Computed values

SnCu₂Zr [P6₃/mmc], Cu_Sn⁰, 32 atoms per supercell, pure elements as reference by DFT-r2SCAN -> formation enthalpy 0.44 eV
Rh₄MnHf₅ [P4/mmm] by DFT-r2SCAN (remark: doubtful) -> density of states N(E) averaged over approximately E_F ± 0.2 eV 0.728 states/eV per atom
Co₅BSi₂ [I4/mcm] by SevenNet-l3i5 (machine-learned potential) -> volume 10.0 Å³ per atom
Al₅InP₃Sb₃ [P3m1], V_Sb⁰ (site 1 of 3), periodic cell with 48 atoms by DFT-r2SCAN -> average outward relaxation of the first-neighbor shell around the defect -0.257 angstrom, maximum displacement of a host atom from its unrelaxed position 0.518 angstrom
AuPd₂Hf [P4/mmm], (1 1 0) face, 12.1 Å thick layer by DFT-r2SCAN -> WF 4.59 eV
Rh2AuIn [P4/mmm], Ga substituting for Au, 12.5% Ga by LAK -> density of states N(E) averaged over approximately E_F ± 0.4 eV 0.748 states/eV per atom
IrNbTaTi [F-43m], V_Ti⁰, periodic cell with 32 atoms by DFT-HSE06 -> density of states N(E) averaged over approximately E_F ± 0.4 eV 0.637 states/eV per atom
ZrSe₂ [R-3m], nanosheet, 2-layer stack by r2SCAN+D3(BJ)-ATM -> ionization potential (IP) 5.96 eV; vs lab value: ZrSe2 (P-3m1): ionisation energy = 6.12 eV (single crystal, (001) face, photoemission)
Co₄IrZr [F-43m], Co_Ir⁰, periodic cell with 24 atoms by DFT-PBEsol -> density of states N(E) averaged over approximately E_F ± 0.4 eV 1.310 states/eV per atom, spin polarization near the Fermi level -58.85 %, total magnetization of the cell 24.93 μB, max. atomic spin moment m_s 1.708 μB
AgKF₅, film, in (100) orientation,, approximately 13 Å thick, indexed in the unit cell of the ordered structure by vdW-DF3-opt1 -> WF 8.82 eV
Ca₂BaP₂ [P-3m1], (10-11) face, 14.5 Å thick layer by DFT-HSE06 -> calculated smallest direct gap 2.277 eV
TiMo3S7Se [Pm], neutral S vacancy (site 4 of 7), 24-atom cell, from the pure elements by rVV10 -> formation enthalpy 1.85 eV